Relaxed structures from a DFT study of Ge on Pb's site in PbZrO3 (Pbam)

They can include metastable forms and reference structures, such as a clean host or a free molecule. Learned potentials proposed many of the starting structures, and made any amorphous part.

A periodic cell (GeO48Pb15Zr16), relaxed in r2SCAN with forces of up to 0.20 eV/Å left:
80
Lattice="-5.9157 0 8.2202 5.9157 0 8.2202 0 11.8259 0" pbc="T T T"
O 0.179 2.84 1.534
O -0.196 8.991 1.862
Zr 1.441 4.463 2.032
Zr -1.428 7.363 2.065
O -0.02 5.881 2.176
O 0.019 0.008 2.44
O -1.274 1.864 4.089
O 1.565 4.062 4.081
Pb 1.804 7.402 4.085
O -1.645 7.736 4.112
O 1.345 9.992 4.117
Pb -1.146 10.336 4.129
Pb 1.175 1.425 4.193
Pb -1.807 4.442 4.162
O 0.019 0.011 5.788
O -2.978 5.926 5.784
O 2.928 5.914 5.791
O -2.884 11.774 5.934
O 2.959 0.012 6.029
O -0.046 5.873 6.03
Zr 4.388 1.445 6.134
Zr 1.426 4.443 6.145
Zr -1.554 1.471 6.173
Zr -1.431 7.378 6.164
Zr 1.54 10.344 6.167
Zr -4.368 10.408 6.162
O -2.719 3.145 6.308
O 0.213 2.787 6.381
O 3.149 3.067 6.391
O -3.152 8.729 6.366
O 2.767 8.726 6.405
O -0.194 9.011 6.388
O 4.835 1.096 8.219
O -1.183 1.155 8.216
Pb 1.213 1.543 8.218
Ge -5.125 1.771 8.217
Pb -1.732 4.4 8.214
Pb 4.168 4.389 8.217
O 1.742 4.746 8.217
O -4.07 4.793 8.217
O -1.783 7.065 8.217
O 4.136 7.078 8.217
Pb 1.764 7.423 8.22
Pb -4.181 7.547 8.219
Pb 4.754 10.242 8.219
Pb -1.206 10.299 8.22
O -4.695 10.476 8.216
O 1.169 10.679 8.216
O 3.154 3.071 10.046
O 2.773 8.734 10.027
O -0.188 9.006 10.044
O 0.216 2.784 10.056
O -2.715 3.15 10.125
O -3.146 8.733 10.066
Zr 4.389 1.446 10.302
Zr -1.555 1.471 10.258
Zr 1.427 4.444 10.288
Zr -1.432 7.38 10.271
Zr 1.54 10.344 10.268
Zr -4.368 10.406 10.272
O 2.956 0.017 10.402
O -0.055 5.864 10.403
O -2.888 11.779 10.503
O 0.016 0.011 10.648
O -2.984 5.93 10.649
O 2.922 5.919 10.644
Pb 1.179 1.426 12.238
O -1.273 1.864 12.345
Pb -1.807 4.445 12.268
O -1.645 7.734 12.323
O 1.345 9.993 12.316
Pb -1.147 10.335 12.311
O 1.566 4.063 12.353
Pb 1.803 7.403 12.361
O 0.02 0.009 13.991
O -0.013 5.887 14.258
Zr 1.443 4.462 14.403
Zr -1.426 7.362 14.371
O -0.199 8.995 14.57
O 0.177 2.843 14.9

A periodic cell (GeO48Pb15Zr16, charge +2), relaxed in r2SCAN with forces of up to 0.10 eV/Å left:
80
Lattice="-5.9157 0 8.2202 5.9157 0 8.2202 0 11.8259 0" pbc="T T T"
O 0.488 2.486 1.46
O -0.044 8.924 1.617
O -0.101 5.736 2.126
Zr -1.375 7.349 2.065
Zr 1.482 10.441 2.119
O -0.14 11.74 2.5
O -1.25 1.928 4.091
O 1.547 4.094 4.065
Pb 1.786 7.304 4.131
O -1.659 7.726 4.098
O 1.425 9.992 4.083
Pb 1.194 1.424 4.201
Pb -1.737 4.388 4.163
Pb -1.326 10.39 4.235
O -2.928 0.015 5.831
O -3.085 6.005 5.834
O -0.048 11.788 5.768
O 2.84 0.088 5.937
O 2.848 6.036 5.864
O -0.094 5.822 6.03
Zr 4.311 1.409 6.064
Zr 1.441 4.429 6.134
Zr -1.541 1.476 6.179
Zr -4.421 4.415 6.218
Zr -1.443 7.363 6.174
Zr 1.493 10.313 6.172
O -2.62 3.215 6.264
O 3.253 3.159 6.29
O 0.275 2.742 6.357
O -0.144 8.958 6.381
O 2.922 8.862 6.513
O -3.065 8.92 6.572
O 4.652 1.117 8.217
O -1.221 1.199 8.218
Ge -5.367 1.417 8.217
Pb 1.224 1.498 8.216
Pb -1.622 4.436 8.217
Pb 4.186 4.439 8.215
O -4.022 4.749 8.217
O 1.79 4.683 8.218
O -1.713 7.016 8.218
O 4.157 7.005 8.217
Pb 1.798 7.351 8.22
Pb -4.204 7.506 8.22
Pb 4.459 10.091 8.218
Pb -1.31 10.22 8.217
O 1.225 10.716 8.216
O -4.648 11.591 8.217
O -3.063 8.924 9.864
O 2.924 8.866 9.917
O 0.279 2.74 10.078
O 3.257 3.164 10.146
O -0.141 8.956 10.051
O -2.618 3.218 10.171
Zr -4.421 4.417 10.217
Zr -1.541 1.477 10.257
Zr 1.442 4.429 10.301
Zr -1.442 7.363 10.262
Zr 1.493 10.313 10.262
Zr 4.311 1.409 10.369
O -0.097 5.819 10.405
O 2.837 0.092 10.489
O -2.93 0.019 10.611
O -3.087 6.009 10.6
O 2.842 6.043 10.569
O -0.05 11.787 10.668
Pb 1.195 1.425 12.233
Pb -1.33 10.393 12.201
O -1.246 1.931 12.344
Pb -1.736 4.392 12.272
Pb 1.784 7.303 12.31
O -1.658 7.723 12.337
O 1.433 9.992 12.35
O 1.549 4.094 12.369
O -0.14 11.736 13.933
O -0.098 5.736 14.306
Zr 1.482 10.438 14.313
Zr -1.374 7.349 14.37
O -0.044 8.922 14.818
O 0.488 2.482 14.973

A periodic cell (GeO48Pb15Zr16, charge -2), relaxed in r2SCAN:
80
Lattice="-5.9157 0 8.2202 5.9157 0 8.2202 0 11.8259 0" pbc="T T T"
O 0.168 2.82 1.484
O -0.138 8.946 1.855
Zr -1.412 7.361 2.036
O -0.079 5.821 2.072
O -0.032 11.744 2.38
O -1.176 1.823 4.038
O 1.196 4.108 4.048
Pb -1.564 4.262 4.085
Pb 1.82 7.36 4.107
O -1.65 7.701 4.1
O 1.355 9.986 4.122
Pb -1.143 10.394 4.085
Pb 1.17 1.54 4.271
O -3.059 5.968 5.786
O 2.83 5.992 5.84
O -0.018 11.79 5.817
O -2.874 11.763 5.875
O 3.194 3.195 5.971
O 2.974 0.011 6.061
O -2.703 3.172 6.101
Zr 1.463 4.437 6.12
Zr -1.437 7.354 6.142
Zr -4.334 10.388 6.14
Zr -1.571 1.467 6.176
Zr -4.436 4.444 6.2
O -0.107 5.804 6.161
Zr 1.556 10.357 6.162
Zr 4.44 1.442 6.304
O 0.246 2.713 6.304
O -3.101 8.74 6.389
O 2.794 8.759 6.414
O -0.16 8.944 6.425
O -1.343 1.24 8.217
Pb 1.262 1.548 8.218
Ge -5.04 1.633 8.213
O 3.681 1.906 8.217
Pb 4.179 4.25 8.223
O 1.709 4.438 8.216
Pb -1.63 4.508 8.224
O -3.984 4.802 8.218
O -1.81 6.997 8.217
O 4.123 7.105 8.218
Pb -4.185 7.533 8.225
Pb 1.784 7.494 8.223
Pb -1.173 10.248 8.222
O -4.603 10.444 8.216
Pb 4.879 10.381 8.229
O 1.194 10.611 8.216
O -3.088 8.753 10.039
O 2.806 8.77 10.015
O -0.153 8.935 10.005
Zr 4.44 1.443 10.13
O 0.247 2.712 10.124
Zr -4.438 4.446 10.236
Zr -1.57 1.468 10.26
O -2.693 3.184 10.327
Zr 1.46 4.435 10.317
O -0.121 5.793 10.264
Zr -1.439 7.355 10.295
Zr -4.333 10.392 10.297
Zr 1.556 10.357 10.273
O 2.961 0.021 10.374
O 3.203 3.205 10.459
O -3.074 5.983 10.64
O 2.819 5.999 10.593
O -2.883 11.774 10.556
O -0.024 11.788 10.616
Pb 1.166 1.525 12.175
Pb 1.819 7.354 12.345
O -1.651 7.7 12.336
O 1.353 9.984 12.311
O -1.182 1.829 12.392
O 1.19 4.115 12.384
Pb -1.564 4.258 12.352
Pb -1.14 10.388 12.361
O -0.014 11.764 14.031
O -0.062 5.838 14.367
Zr -1.411 7.362 14.405
O -0.155 8.967 14.571
O 0.166 2.824 14.946

A periodic cell (GeO48Pb15Zr16, charge -1, atomic moments summing to 0.6 μB), relaxed in r2SCAN:
80
Lattice="-5.9157 0 8.2202 5.9157 0 8.2202 0 11.8259 0" pbc="T T T"
O 0.2 2.8 1.474
O -0.145 8.909 1.797
Zr -1.429 7.327 2.048
O -0.097 5.795 2.096
O -0.107 11.717 2.316
O -1.189 1.843 4.064
O 1.213 4.105 4.06
Pb -1.554 4.293 4.106
Pb 1.813 7.385 4.076
O -1.64 7.705 4.103
O 1.307 9.996 4.106
Pb -1.159 10.37 4.107
Pb 1.211 1.554 4.313
O -3.059 5.976 5.787
O 2.815 6.004 5.835
O -0.053 11.776 5.807
O -2.917 11.804 5.92
O 2.898 0.077 5.969
O 3.205 3.185 6.012
O -2.692 3.182 6.115
Zr 1.461 4.45 6.13
Zr 4.425 1.43 6.208
Zr -1.562 1.472 6.182
Zr -4.424 4.451 6.188
O -0.122 5.793 6.159
Zr -1.436 7.367 6.153
Zr -4.355 10.406 6.16
Zr 1.542 10.365 6.155
O 0.272 2.699 6.301
O -3.108 8.753 6.357
O 2.816 8.8 6.433
O -0.146 8.944 6.436
O -1.27 1.23 8.217
Pb 1.297 1.562 8.217
O 3.938 1.684 8.217
Ge -4.895 1.775 8.217
Pb 4.213 4.177 8.227
O 1.727 4.417 8.217
Pb -1.64 4.518 8.226
O -4.006 4.795 8.217
O -1.81 7.012 8.217
O 4.13 7.115 8.217
Pb 1.782 7.508 8.224
Pb -4.196 7.561 8.224
Pb 4.817 10.178 8.226
Pb -1.174 10.276 8.221
O -4.614 10.418 8.216
O 1.194 10.67 8.216
O 2.829 8.814 9.991
O -0.135 8.932 9.992
O 0.277 2.694 10.13
O -3.095 8.767 10.067
Zr 4.424 1.428 10.228
Zr -4.427 4.456 10.248
Zr -1.562 1.474 10.253
O -2.681 3.196 10.31
Zr 1.457 4.45 10.307
O -0.142 5.777 10.266
Zr -1.438 7.369 10.284
Zr -4.354 10.408 10.276
Zr 1.541 10.365 10.28
O 3.214 3.197 10.418
O 2.888 0.086 10.464
O -2.928 11.816 10.514
O -3.075 5.992 10.64
O 2.801 6.016 10.592
O -0.06 11.772 10.626
Pb 1.207 1.548 12.128
Pb -1.555 4.294 12.333
O -1.639 7.703 12.332
O 1.307 9.994 12.326
Pb -1.157 10.368 12.341
O -1.192 1.847 12.367
O 1.208 4.107 12.373
Pb 1.809 7.383 12.382
O -0.094 11.729 14.102
O -0.08 5.81 14.337
Zr -1.425 7.327 14.392
O -0.155 8.922 14.627
O 0.2 2.801 14.958

A periodic cell (GeO48Pb15Zr16, charge +1, atomic moments summing to 0.8 μB), relaxed in r2SCAN with forces of up to 0.29 eV/Å left:
80
Lattice="-5.9157 0 8.2202 5.9157 0 8.2202 0 11.8259 0" pbc="T T T"
O 0.306 2.693 1.496
O -0.119 8.94 1.726
O -0.077 5.792 2.144
Zr -1.403 7.36 2.06
O -0.058 11.798 2.473
O -1.268 1.894 4.097
O 1.553 4.066 4.071
Pb -1.771 4.438 4.142
Pb 1.804 7.398 4.149
O -1.629 7.721 4.105
O 1.334 9.998 4.096
Pb 1.192 1.43 4.196
Pb -1.179 10.354 4.178
O 2.905 5.942 5.795
O -3.023 5.965 5.794
O -0.021 11.808 5.779
O -2.93 0.004 5.92
O 2.899 0.051 5.993
O -0.057 5.859 6.022
Zr 4.34 1.425 6.078
Zr 1.427 4.435 6.138
Zr -1.554 1.478 6.182
Zr -4.434 4.46 6.19
Zr -1.434 7.381 6.17
Zr 1.529 10.329 6.165
Zr -4.385 10.42 6.172
O -2.681 3.176 6.315
O 0.247 2.758 6.375
O 3.205 3.114 6.354
O 2.799 8.739 6.392
O -0.171 8.99 6.392
O -3.104 8.809 6.468
O 4.807 1.092 8.217
O -1.187 1.171 8.218
Pb 1.222 1.52 8.216
Ge -5.267 1.666 8.217
Pb -1.673 4.411 8.215
Pb 4.159 4.434 8.217
O 1.764 4.732 8.216
O -4.042 4.799 8.217
O -1.755 7.019 8.217
O 4.116 7.033 8.217
Pb 1.764 7.418 8.221
Pb -4.176 7.494 8.219
Pb 4.723 10.215 8.218
Pb -1.236 10.273 8.218
O 1.192 10.679 8.216
O -4.772 10.889 8.217
O 2.805 8.746 10.04
O -3.1 8.812 9.966
O -0.167 8.987 10.04
O 0.251 2.756 10.062
O 3.208 3.117 10.082
O -2.678 3.181 10.119
Zr -4.435 4.461 10.245
Zr -1.556 1.479 10.253
Zr 1.427 4.437 10.294
Zr -1.434 7.382 10.265
Zr 1.528 10.329 10.27
Zr -4.384 10.42 10.262
O 2.897 0.054 10.439
Zr 4.34 1.425 10.356
O -0.063 5.853 10.412
O -2.934 0.009 10.518
O 2.9 5.947 10.639
O -3.026 5.968 10.639
O -0.023 11.808 10.656
Pb 1.19 1.432 12.237
O -1.265 1.896 12.338
Pb -1.77 4.44 12.289
Pb 1.804 7.397 12.291
O -1.628 7.719 12.33
O 1.336 9.999 12.337
Pb -1.179 10.356 12.261
O 1.553 4.067 12.362
O -0.059 11.797 13.96
O -0.072 5.795 14.288
Zr -1.401 7.36 14.377
O -0.121 8.942 14.708
O 0.306 2.693 14.938

A periodic cell (GeO48Pb15Zr16), relaxed in r2SCAN with forces of up to 0.15 eV/Å left:
80
Lattice="-5.9157 0 8.2202 5.9157 0 8.2202 0 11.8259 0" pbc="T T T"
O 0.085 2.921 1.669
O -0.251 9.098 1.905
Zr -1.41 7.392 2.036
Zr 1.411 4.417 2.063
O 0.061 5.984 2.178
O 0.124 0.131 2.603
Ge 0.75 1.226 4.107
O -1.166 1.847 4.108
O 1.632 4.226 4.107
Pb -1.8 4.523 4.105
Pb 1.783 7.342 4.109
O -1.632 7.734 4.107
O 1.361 9.955 4.107
Pb -1.193 10.217 4.107
O 0.123 0.131 5.612
O -2.895 5.876 5.798
O 3.022 5.881 5.823
O 0.066 5.989 6.037
O -2.864 11.773 6.038
Zr 4.352 1.458 6.141
Zr 1.411 4.417 6.149
Zr 1.557 10.35 6.143
O 3.085 11.699 6.099
Zr -1.538 1.499 6.198
Zr -1.41 7.392 6.178
Zr -4.372 10.379 6.179
O -0.253 9.099 6.31
O -2.83 3.035 6.414
O -3.193 8.694 6.353
O 2.73 8.696 6.382
O 0.084 2.923 6.546
O 3.099 3.053 6.45
O -1.165 1.073 8.209
O 4.751 1.073 8.226
Pb -4.717 1.58 8.184
Pb 1.199 1.58 8.248
Pb -1.745 4.386 8.229
Pb 4.171 4.385 8.199
O -4.132 4.819 8.209
O 1.783 4.82 8.225
O -1.767 7.117 8.217
O 4.148 7.118 8.217
Pb -4.174 7.413 8.221
Pb 1.741 7.413 8.214
Pb 4.661 10.32 8.17
O -4.767 10.661 8.237
O 1.149 10.66 8.196
Pb -1.255 10.32 8.267
O 0.127 2.883 9.986
O 3.089 3.039 10.021
O -2.814 3.057 9.986
O -3.183 8.7 10.049
O 2.725 8.697 10.083
O -0.231 9.076 10.108
Zr 4.378 1.5 10.238
Zr -1.564 1.458 10.293
Zr 1.412 4.465 10.276
Zr -1.425 7.392 10.281
Zr -4.359 10.35 10.291
Zr 1.545 10.379 10.255
O -2.831 11.7 10.337
O 0.049 5.981 10.408
O 3.05 11.775 10.397
O 0.087 0.082 10.626
O -2.898 5.886 10.612
O 3.016 5.88 10.639
Pb 1.149 1.456 12.326
O -1.293 1.822 12.327
O 1.633 4.104 12.327
Pb -1.84 4.462 12.323
Pb 1.807 7.461 12.326
O -1.64 7.761 12.328
O 1.361 10.032 12.327
Pb -1.139 10.313 12.325
O 0.088 0.083 14.03
O 0.053 5.984 14.247
Zr 1.413 4.466 14.377
Zr -1.424 7.392 14.374
O -0.233 9.078 14.548
O 0.125 2.886 14.671

A periodic cell (GeO48Pb15Zr16, charge +2), relaxed in r2SCAN with forces of up to 0.15 eV/Å left:
80
Lattice="-5.9157 0 8.2202 5.9157 0 8.2202 0 11.8259 0" pbc="T T T"
O -0.067 3.037 1.538
Zr 1.434 4.365 1.992
Zr -1.393 7.378 2.025
O -0.267 9.136 1.962
O 0.05 5.931 2.361
O 0.419 0.53 2.631
Ge 0.526 1.577 4.108
O -1.287 1.93 4.107
O 1.299 3.204 4.109
Pb -1.728 4.626 4.107
Pb 1.717 7.305 4.106
O -1.67 7.76 4.107
O 1.325 10.036 4.106
Pb -1.198 10.135 4.106
O 0.418 0.528 5.583
O 2.945 5.775 5.653
O -2.904 5.869 5.84
O 0.05 5.93 5.853
Zr 4.381 1.456 6.137
Zr 1.603 10.373 6.115
O 3.205 11.616 6.059
O -2.775 11.707 6.064
Zr 1.435 4.365 6.219
Zr -1.391 7.378 6.188
Zr -4.347 10.383 6.189
Zr -1.587 1.517 6.27
O -0.266 9.135 6.252
O -3.175 8.673 6.365
O 2.719 8.692 6.376
O -2.922 2.978 6.493
O 3.025 2.956 6.527
O -0.069 3.038 6.675
O -1.171 1.004 8.208
O 4.746 1.002 8.227
Pb -4.708 1.569 8.2
Pb 1.208 1.571 8.236
Pb 4.268 4.349 8.183
Pb -1.65 4.351 8.245
O -4.249 4.831 8.249
O 1.664 4.829 8.185
O -1.747 7.101 8.228
O 4.169 7.104 8.205
Pb -4.168 7.454 8.18
Pb 4.652 10.303 8.156
O 1.158 10.646 8.167
Pb 1.749 7.458 8.256
Pb -1.263 10.304 8.28
O -4.757 10.643 8.265
O 0.059 2.926 9.941
O -2.889 2.959 9.91
O 2.996 2.982 9.94
O -3.197 8.691 10.06
O 2.743 8.678 10.068
O -0.192 9.01 10.126
Zr 4.328 1.518 10.164
Zr 1.567 10.382 10.246
Zr -1.535 1.457 10.299
Zr 1.423 4.464 10.275
Zr -1.444 7.403 10.3
Zr -4.312 10.372 10.318
O -2.709 11.616 10.375
O 3.137 11.709 10.37
O -0.053 5.899 10.493
O 0.157 0.093 10.609
O 3.008 5.873 10.595
O -2.973 5.777 10.783
Pb 1.193 1.435 12.325
O -1.27 1.797 12.328
O 1.556 4.092 12.327
Pb -1.498 4.591 12.323
Pb 1.79 7.514 12.33
O -1.655 7.76 12.327
O 1.439 10.034 12.327
Pb -1.123 10.344 12.33
O 0.159 0.093 14.045
O -0.049 5.902 14.164
Zr 1.424 4.463 14.377
Zr -1.444 7.402 14.354
O -0.193 9.011 14.527
O 0.057 2.928 14.718

A periodic cell (GeO48Pb15Zr16, charge -2), relaxed in r2SCAN with forces of up to 0.40 eV/Å left:
80
Lattice="-5.9157 0 8.2202 5.9157 0 8.2202 0 11.8259 0" pbc="T T T"
O 0.071 2.952 1.711
O 0.237 6.171 1.914
O -0.26 9.129 1.892
Zr -1.431 7.368 1.999
Zr 1.496 4.366 2.224
O 0.136 0.164 2.622
Ge 0.746 1.271 4.109
O -1.179 1.85 4.107
Pb -1.728 4.482 4.107
O 0.72 4.751 4.105
Pb 1.51 7.221 4.076
O -1.413 7.559 4.107
O 1.268 9.964 4.108
Pb -1.177 10.17 4.107
O 0.137 0.161 5.593
O 3.021 5.902 5.822
Zr 1.493 4.37 5.987
O -2.774 5.771 5.957
O -2.875 11.767 6.001
O -3.156 8.711 6.122
Zr 1.57 10.318 6.135
O 3.073 11.715 6.108
Zr 4.377 1.426 6.164
Zr -1.545 1.474 6.203
Zr -1.425 7.365 6.212
O 2.785 8.734 6.243
Zr -4.376 10.362 6.206
O 0.228 6.155 6.315
O -0.257 9.122 6.33
O -2.88 2.976 6.441
O 0.073 2.951 6.505
O 3.082 2.981 6.523
Pb -1.77 4.394 8.144
Pb 1.574 7.17 8.123
O -1.16 1.058 8.191
O 4.754 1.06 8.244
Pb -4.69 1.642 8.234
Pb 1.228 1.644 8.197
O 1.798 4.774 8.18
O -1.761 7.242 8.243
O 4.163 7.238 8.192
Pb 4.663 10.238 8.172
O -4.732 10.645 8.243
O 1.18 10.65 8.193
Pb 4.143 4.391 8.277
O -4.121 4.777 8.256
Pb -4.345 7.173 8.302
Pb -1.249 10.244 8.258
O 0.121 2.905 9.949
O -2.831 2.984 9.905
O 3.039 2.979 9.994
O 0.204 6.12 10.143
O -0.242 9.115 10.072
Zr 4.369 1.474 10.231
O -3.143 8.725 10.209
Zr 1.54 10.362 10.229
Zr -1.537 1.429 10.27
Zr 1.394 4.477 10.293
Zr -1.433 7.376 10.307
O 2.763 8.717 10.312
Zr -4.345 10.323 10.3
O -2.838 11.713 10.329
O 3.039 11.768 10.435
O 3.141 5.772 10.479
O 0.119 0.096 10.623
O -2.894 5.903 10.623
Pb 1.156 1.423 12.327
O -1.277 1.799 12.327
O 1.621 4.185 12.327
Pb -1.882 4.337 12.331
Pb 1.783 7.594 12.329
O -1.307 7.775 12.327
O 1.249 9.997 12.327
Pb -1.16 10.234 12.326
O 0.121 0.096 14.035
Zr -1.438 7.375 14.345
Zr 1.394 4.479 14.359
O 0.21 6.127 14.507
O -0.238 9.112 14.583
O 0.121 2.906 14.707

A periodic cell (GeO48Pb15Zr16, charge -1, atomic moments summing to 0.5 μB), relaxed in r2SCAN with forces of up to 0.12 eV/Å left:
80
Lattice="-5.9157 0 8.2202 5.9157 0 8.2202 0 11.8259 0" pbc="T T T"
O 0.049 2.97 1.681
O 0.227 6.149 1.929
O -0.267 9.13 1.879
Zr -1.427 7.378 2.007
Zr 1.469 4.379 2.115
O 0.127 0.163 2.614
Ge 0.721 1.25 4.108
O -1.194 1.866 4.108
Pb -1.695 4.509 4.105
O 0.95 4.62 4.104
Pb 1.576 7.178 4.078
O -1.42 7.56 4.108
O 1.271 9.976 4.108
Pb -1.173 10.165 4.106
O 0.126 0.162 5.601
O 3.054 5.861 5.777
O -2.771 5.773 5.923
O -2.877 11.767 6.008
Zr 1.469 4.383 6.091
O -3.172 8.694 6.147
Zr 1.565 10.319 6.133
O 3.074 11.706 6.086
Zr 4.356 1.436 6.152
Zr -1.555 1.479 6.203
Zr -1.423 7.376 6.206
Zr -4.379 10.365 6.2
O 0.216 6.132 6.299
O 2.759 8.706 6.279
O -0.263 9.125 6.342
O -2.885 2.979 6.455
O 0.05 2.97 6.534
O 3.055 2.996 6.494
Pb -1.729 4.404 8.145
O -1.174 1.063 8.202
O 4.742 1.065 8.234
Pb -4.715 1.602 8.188
Pb 1.204 1.606 8.241
O -4.114 4.824 8.24
O 1.806 4.819 8.195
O -1.793 7.198 8.238
Pb 1.602 7.246 8.152
O 4.131 7.193 8.198
Pb 4.663 10.275 8.174
O -4.735 10.649 8.241
O 1.176 10.654 8.194
Pb 4.183 4.4 8.277
Pb -4.317 7.253 8.272
Pb -1.252 10.278 8.258
O -2.861 2.998 9.944
O 0.102 2.924 9.967
O 3.032 2.979 9.982
O -0.245 9.106 10.071
Zr 4.361 1.479 10.233
O 0.177 6.095 10.206
O -3.171 8.694 10.172
Zr 1.537 10.366 10.234
Zr -1.558 1.437 10.283
Zr 1.419 4.477 10.288
Zr -1.435 7.384 10.295
O 2.745 8.698 10.284
Zr -4.351 10.322 10.302
O -2.838 11.703 10.351
O 3.039 11.767 10.427
O 3.144 5.777 10.515
O 0.114 0.103 10.61
O -2.861 5.861 10.667
Pb 1.149 1.426 12.328
O -1.269 1.802 12.328
O 1.631 4.168 12.327
Pb -1.742 4.39 12.33
Pb 1.765 7.584 12.328
O -1.36 7.765 12.327
O 1.25 10.002 12.327
Pb -1.16 10.246 12.326
O 0.115 0.104 14.049
Zr 1.418 4.478 14.364
O 0.18 6.098 14.443
Zr -1.439 7.385 14.356
O -0.242 9.105 14.585
O 0.101 2.925 14.689

A periodic cell (GeO48Pb15Zr16, charge +1, atomic moments summing to 0.8 μB), relaxed in r2SCAN with forces of up to 0.17 eV/Å left:
80
Lattice="-5.9157 0 8.2202 5.9157 0 8.2202 0 11.8259 0" pbc="T T T"
O 0.056 2.932 1.655
O -0.271 9.123 1.928
Zr -1.414 7.387 2.025
Zr 1.402 4.408 2.065
O 0.059 5.982 2.228
O 0.208 0.226 2.607
Ge 0.578 1.229 4.106
O -1.169 1.887 4.107
O 1.614 4.046 4.107
Pb -1.794 4.586 4.106
Pb 1.768 7.337 4.107
O -1.64 7.75 4.107
O 1.347 9.961 4.107
Pb -1.21 10.138 4.107
O 0.208 0.226 5.606
O -2.898 5.883 5.805
O 3.006 5.861 5.788
O 0.06 5.983 5.986
O -2.839 11.759 6.041
Zr 4.36 1.451 6.14
Zr 1.403 4.408 6.149
Zr 1.581 10.33 6.141
O 3.104 11.683 6.075
Zr -1.414 7.386 6.188
Zr -4.366 10.379 6.184
Zr -1.579 1.518 6.255
O -0.271 9.123 6.286
O -2.861 3.025 6.438
O -3.191 8.69 6.352
O 2.727 8.686 6.381
O 3.082 3.028 6.464
O 0.055 2.933 6.56
O -1.171 1.052 8.209
O 4.745 1.051 8.226
Pb -4.716 1.58 8.188
Pb 1.201 1.581 8.244
Pb 4.166 4.403 8.166
O -4.145 4.821 8.218
O 1.77 4.822 8.217
O -1.769 7.111 8.221
O 4.147 7.112 8.213
Pb -4.185 7.394 8.194
Pb 1.731 7.395 8.241
Pb 4.657 10.3 8.16
O -4.772 10.657 8.249
O 1.144 10.657 8.184
Pb -1.75 4.404 8.263
Pb -1.259 10.301 8.275
O 0.11 2.894 9.975
O -2.83 3.032 9.972
O 3.056 3.027 9.995
O -3.187 8.688 10.053
O 2.726 8.693 10.083
O -0.223 9.063 10.112
Zr 4.337 1.518 10.179
Zr 1.549 10.379 10.249
Zr -1.556 1.451 10.294
Zr 1.402 4.468 10.279
Zr -1.429 7.388 10.292
Zr -4.334 10.33 10.292
O 0.038 5.977 10.397
O -2.811 11.683 10.359
O 3.073 11.762 10.392
O 0.104 0.086 10.621
O -2.913 5.864 10.647
O 3.014 5.887 10.631
Pb 1.157 1.44 12.326
O -1.306 1.809 12.327
O 1.623 4.109 12.327
Pb -1.838 4.444 12.323
Pb 1.791 7.47 12.328
O -1.641 7.769 12.327
O 1.386 10.037 12.327
Pb -1.13 10.319 12.327
O 0.106 0.086 14.033
O 0.043 5.981 14.259
Zr 1.402 4.467 14.374
Zr -1.429 7.388 14.362
O -0.224 9.064 14.542
O 0.108 2.896 14.681

A periodic cell (GeO48Pb15Zr16, charge -4), relaxed in r2SCAN with forces of up to 0.13 eV/Å left:
80
Lattice="-5.9157 0 8.2202 5.9157 0 8.2202 0 11.8259 0" pbc="T T T"
O 0.04 2.921 1.56
O -0.192 8.987 1.868
O 0.146 5.986 2.042
Zr -1.362 7.331 2.038
Zr -1.432 1.429 2.092
O -0.049 11.725 2.302
O -1.458 1.799 4.111
Ge 2.145 2.545 4.111
O 0.907 4.194 4.11
Pb -1.711 4.326 4.108
Pb 1.766 7.378 4.121
O -1.524 7.658 4.11
O 1.289 9.971 4.11
Pb -1.098 10.34 4.117
O -2.858 5.846 5.839
O 3.061 5.772 5.77
O -0.046 11.729 5.915
Zr -1.435 1.43 6.13
O 3.103 11.639 6.145
O -2.921 11.783 6.079
Zr 4.256 1.478 6.188
Zr 1.547 4.308 6.168
O 0.155 5.998 6.175
Zr -1.365 7.334 6.182
O -3.181 8.693 6.223
Zr -4.381 10.352 6.175
Zr 1.534 10.356 6.153
O 2.666 8.612 6.25
O -0.199 8.995 6.347
O -2.839 3.03 6.385
O 0.039 2.924 6.66
O 3.063 2.939 7.033
Pb -1.659 4.329 8.039
Pb -4.71 1.538 8.055
O -1.204 1.015 8.234
O 4.711 1.015 8.208
O -4.17 4.879 8.181
O -1.805 7.207 8.236
O 4.104 7.209 8.204
Pb -4.246 7.313 8.234
Pb 1.666 7.311 8.209
Pb -1.231 10.378 8.166
O -4.711 10.536 8.218
O 1.204 10.534 8.223
O 1.744 4.878 8.259
Pb 4.689 10.376 8.281
Pb 1.207 1.545 8.382
Pb 4.262 4.326 8.397
O -2.851 2.941 9.41
O 0.037 2.951 10.003
O 3.08 3.033 10.057
O -3.241 8.62 10.186
O 2.736 8.694 10.219
O -0.288 9.105 10.158
Zr -1.661 1.481 10.255
Zr -4.369 4.308 10.271
Zr 1.412 4.487 10.289
O 0.167 6.128 10.3
Zr -1.437 7.392 10.275
Zr -4.382 10.353 10.289
Zr 1.538 10.354 10.265
O -2.813 11.639 10.296
O 2.989 11.789 10.362
O 0.088 0.119 10.551
O 3.053 5.851 10.606
O -2.855 5.772 10.667
Pb 1.109 1.395 12.329
O -1.267 1.7 12.332
O 1.599 4.141 12.331
Pb -1.663 4.452 12.33
Pb 1.908 7.442 12.325
O -1.628 7.761 12.332
O 1.272 10.085 12.33
Pb -1.156 10.276 12.317
O 0.095 0.127 14.115
Zr 1.411 4.488 14.37
O 0.168 6.129 14.366
Zr -1.435 7.396 14.388
O -0.286 9.103 14.511
O 0.036 2.954 14.662
